Task: estimate the r²SCAN result for trigonal CaMn2P2 (space group P-3m1, No. 164).
Answer: compression modulus 64 GPa

Q: What does r²SCAN give for Y2Pd4InAl (space group P-3m1)?
A: The compression modulus is 111 GPa.

Q: What does r²SCAN give for hexagonal Ba3Sr2InAl5 (space group P-6m2, No. 187)?
A: The compression modulus is 31 GPa.

Q: What does r²SCAN give for tetragonal CaAu2ZnGa (space group I-4m2, No. 119)?
A: The compression modulus is 80 GPa.

Q: What does r²SCAN give for tetragonal TiTa3Ir4 (space group P4/mmm, No. 123)?
A: The compression modulus is 285 GPa.

Q: What does r2SCAN+U give for monoclinic Fe3O2F4 (space group C2/m, No. 12)?
A: The compression modulus is 141 GPa.

Experiment gives ZnCr2S4 (Fd-3m) a bulk modulus of 96 GPa (300 K, synchrotron powder XRD in a diamond anvil cell with helium).
Q: What does r²SCAN give for spinel ZnCr2S4 (space group Fd-3m)?
A: The compression modulus is 96 GPa.

Q: What does r²SCAN give for tetragonal LaNi3Ga4 (space group P4/mmm, No. 123)?
A: The compression modulus is 111 GPa.

Q: What does r²SCAN give for Mo2GaC MAX phase (space group P63/mmc)?
A: The compression modulus is 204 GPa.

Q: What does r²SCAN give for NASICON-type silver zirconium phosphate?
A: The compression modulus is 118 GPa.

Q: What does r²SCAN give for trigonal ordered Ba0.5Sr0.5CaIn (space group P-3m1, No. 164)?
A: The compression modulus is 20 GPa.

Task: estimate the r²SCAN result for orthorhombic PtAgAu4 (space group Cmmm, No. 65).
Answer: compression modulus 159 GPa

Q: What does r²SCAN give for hexagonal Sr3IrN3 (space group P6_3/m, No. 176)?
A: The compression modulus is 74 GPa.

Task: estimate the r²SCAN result for orthorhombic Y2GaSbO7 (space group Imma, No. 74).
Answer: compression modulus 192 GPa

Task: estimate the r²SCAN result for V3Cr8Al (space group P3m1).
Answer: compression modulus 231 GPa

Task: estimate the r2SCAN+rVV10 result for C32H30CoN2O10 (space group P-1).
Answer: compression modulus 18 GPa

Task: estimate the r²SCAN result for hexagonal MnFeGa (space group P6_3/mmc, No. 194).
Answer: compression modulus 147 GPa

Q: What does r²SCAN give for monoclinic CuScF5 (space group C2/c, No. 15)?
A: The compression modulus is 93 GPa.

Q: What does r2SCAN+rVV10 give for La2Te (space group I4/mmm)?
A: The compression modulus is 58 GPa.

Q: What does r2SCAN+U give for C-type chromium metaphosphate?
A: The compression modulus is 63 GPa.

Task: estimate the r²SCAN result for tetragonal Hf2Nb2Ru (space group I4/mmm, No. 139).
Answer: compression modulus 163 GPa

Q: What does r²SCAN give for monoclinic Pd8InAl2 (space group C2/m, No. 12)?
A: The compression modulus is 163 GPa.

Q: What does r²SCAN give for tetragonal SrAu2ZnSn (space group I-4m2, No. 119)?
A: The compression modulus is 72 GPa.

Task: estimate the r²SCAN result for WCrSi2 (space group P4mm).
Answer: compression modulus 242 GPa

Task: estimate the r2SCAN+rVV10 result for rhombohedral PtSe2 (platinum diselenide) (space group R-3m, No. 166).
Answer: compression modulus 44 GPa

Task: estimate the r2SCAN+U result for trigonal ScWMoO6 (space group P-31c, No. 163).
Answer: compression modulus 184 GPa

Task: estimate the r²SCAN result for tetragonal Ba2Ag4Zn3Sn (space group P-4m2, No. 115).
Answer: compression modulus 52 GPa

Task: estimate the r2SCAN+U result for BaNi(PO4)2 (space group C2/m).
Answer: compression modulus 79 GPa

Task: estimate the r²SCAN result for orthorhombic ScCuAu2 (space group Pmmn, No. 59).
Answer: compression modulus 130 GPa

Task: estimate the r²SCAN result for CaCuScSe3 (space group P21/m).
Answer: compression modulus 58 GPa

Task: estimate the r2SCAN+rVV10 result for rhombohedral Mg3In2Se6 (space group R3, No. 146).
Answer: compression modulus 35 GPa

Q: What does r²SCAN give for CaTi2Ir2 (space group I4/mmm)?
A: The compression modulus is 137 GPa.